Computed values

Formula; Symmetry; System; Method; Volume [Å³ per atom]; experiment
monoclinic Br1 S1 Sb1; C2/m; at 2 gigapascals; r2SCAN+rVV10; 25.3; Br1 S1 Sb1 (Pnma) at ambient pressure: volume = 26.01 Å³/atom (diffraction)